Simulation summary

Task: estimate the r2SCAN result for tetragonal FeSnGe (P4/mbm, No. 127).
Answer: magnetic moment 0.0 Bohr magnetons per atom

In the lab, Rb2CrF5 (Pnma) shows a volume of 16.11 Å³/atom (diffraction).
Task: estimate the r2SCAN result for Rb2CrF5 (Cmcm).
Answer: average volume per atom 19 A^3/atom